Simulation summary

crystal	space group	case	method	remark	result	experiment
IrAgLi$_2$Cl$_6$	P-3m1, No. 164	-	SCAN	-	hole mass (harmonic mean over directions) 2.196 m_e	-
Ni$_6$SiGa	P4/mmm, No. 123	-	r2SCAN+rVV10	doubtful: the average over energy may be far from the value at the Fermi level itself, and can even change the other way	density of states within about 0.2 eV of the Fermi level 0.565 states/eV per atom	-
MoWO$_4$	Cmmm, No. 65	-2.25% strain along the [001] axis, no transverse cell relaxation	HSE06 hybrid DFT	-	calculated band gap 0.00 eV	-
Cu3Pt	Pm-3m	-	PET-OMAD-S (machine-learned potential)	-	bulk modulus 185 GPa	-
AgCuGa4	P4/mmm	-	WC	-	density of states within about 0.2 eV of the Fermi level 0.289 states/eV per atom	-
YSc5Al4	P4/mmm	-	DFT (PBEsol)	doubtful: the average over energy may be far from the value at the Fermi level itself, and can even change the other way	density of states within about 0.2 eV of the Fermi level 0.714 states/eV per atom	-
Zr4InGa	C2/m	-	vdW-DF3-opt1	-	volume 20.8 Å³ per atom	-
ReO3-type calcium hexafluorozirconate	-	-	DFT (PBEsol)	-	static dielectric constant 5.7	-
CaGeIn$_4$O$_8$	R3m, No. 160	-	r2SCAN meta-GGA	-	formation energy -1.89 eV per atom	-
ZnHgMg$_2$Se$_4$	I-42m, No. 121	-	HSE06 hybrid DFT	-	lowest optical phonon at the zone centre (negative if imaginary) 43.81 cm⁻¹	-
RuY$_2$Ca	P4/mmm, No. 123	-	DFT (PBEsol)	-	density of states within about 0.2 eV of the Fermi level 0.731 states/eV per atom; shear modulus (Hill average) 23.82 GPa; Young's modulus (Hill average) 61.41 GPa; elastic constant C11 132.2 GPa; elastic constant C12 11.45 GPa; elastic constant C13 24.02 GPa	-
Nb$_2$ScYGe$_2$	P4mm, No. 99	-	r2SCAN meta-GGA	-	density of states within about 0.2 eV of the Fermi level 1.008 states/eV per atom; Drude plasma energy (mean over directions) 3.200 eV; Drude plasma energy (in the basal plane) 3.201 eV; Drude plasma energy (along c) 3.199 eV; resistivity times mean free path, ρλ (mean over directions) 12.39 10⁻¹⁶ Ω m²; resistivity times mean free path, ρλ (in the basal plane) 13.07 10⁻¹⁶ Ω m²	-
Cd$_3$MgS$_2$Se$_2$	R3m, No. 160	biaxial ε$_∥$ = +1%, (0001) plane	HSE06 hybrid DFT	-	lattice constant a 3.938 Å; lattice constant c 37.94 Å; density 5.706 g/cm³; mean distance to the nearest neighbour 2.747 Å; shortest distance from S to its first shell of neighbours 2.672 Å; longest distance from S to its first shell of neighbours 2.769 Å	-
rutile germanium dioxide	P4$_2$/mnm, No. 136	under uniaxial strain of +2% in the [110] direction	DFT-LDA	-	static dielectric constant 14.3	unstrained GeO2 (P42/mnm): static permittivity 14.5 (single crystal, in the basal plane, infrared reflectance)
RbBiS2	R3m	-	DFT (PBEsol)	-	volume 28.1 Å³ per atom	-
SnSi$_3$	P-6m2, No. 187	under uniaxial strain of -0.5% in the [0001] direction	PET-OMat-S (machine-learned potential)	-	volume 23.9 Å³ per atom	-
AlPd$_2$TiSr	I-4m2, No. 119	fixed SrScPd$_2$Al cell	DFT-LDA	-	density of states within about 0.2 eV of the Fermi level 1.223 states/eV per atom	-
Cu3SeF2	Immm	-	r2SCAN meta-GGA	-	density 6.249 g/cm³; mean distance to the nearest neighbour 2.157 Å; lattice constant a 3.258 Å; lattice constant b 4.579 Å; lattice constant c 10.96 Å; mean distance from the Cu site to its 6 nearest neighbours 2.420 Å	-
Al4PAs2Sb	R3m	-	DFT (PBEsol)	doubtful	mean electronic relative permittivity 10.01; mean lattice thermal conductivity at 300 K 25.88 W/(m K); lattice thermal conductivity across the c axis at 300 K 31.27 W/(m K); lattice thermal conductivity along the c axis at 300 K 15.09 W/(m K); mean lattice thermal conductivity at 300 K with a single isotope of each element 26.08 W/(m K); long-wavelength refractive index (mean over directions) 3.163	-
InGa3P3As	R3m	-1% biaxial strain in the (0001) plane	GFN1-xTB (tight binding)	without LO-TO splitting	highest zone-center phonon 347 cm⁻¹	-
NbCu2Ag	P4/mmm	-	HSE06 hybrid DFT	-	density of states within about 0.2 eV of the Fermi level 0.541 states/eV per atom; mean Fermi velocity 4.866 10⁵ m/s	-
RhAuS$_2$	R-3m, No. 166	-	DFT (PBEsol)	-	lowest optical phonon at the zone centre (negative if imaginary) 84.02 cm⁻¹	-
half-Heusler LiZnAs	F-43m	at 6 GPa	DFT (PBEsol)	-	calculated band gap 0.83 eV	LiZnAs (F-43m) at ambient pressure: band gap 1.5 eV (direct)
SnAs$_2$O$_6$F$_2$	P-3m1, No. 164	-	rVV10	-	lowest optical phonon at the zone centre (negative if imaginary) -129.6 cm⁻¹	-